Calculated properties

According to MS2, CaSnO3 [Pnma] has a polycrystalline shear modulus G of 81.9 GPa, an E_iso of 208 GPa, a Poisson coefficient ν in the isotropic approximation of 0.271, a second-order elastic constant C11 of 278 GPa, a second-order elastic constant C12 of 91.7 GPa and a second-order elastic constant C13 of 110 GPa. Experiment gives CaSnO3 (Pnma) a shear modulus of 88 GPa (powder, ultrasonic interferometry).